Computed values

tetragonal silver copper sulfide (Ag<sub>3</sub>CuS<sub>2</sub>) (I4<sub>1</sub>/amd, No. 141); optB86b-vdW; volume per atom: 17.7 Å³/atom; vs observed: volume = 18.41 Å³/atom (diffraction)
LaVO4 (P21/c); r2SCAN; volume per atom: 14.0 Å³/atom; vs observed: volume = 13.91 Å³/atom (diffraction)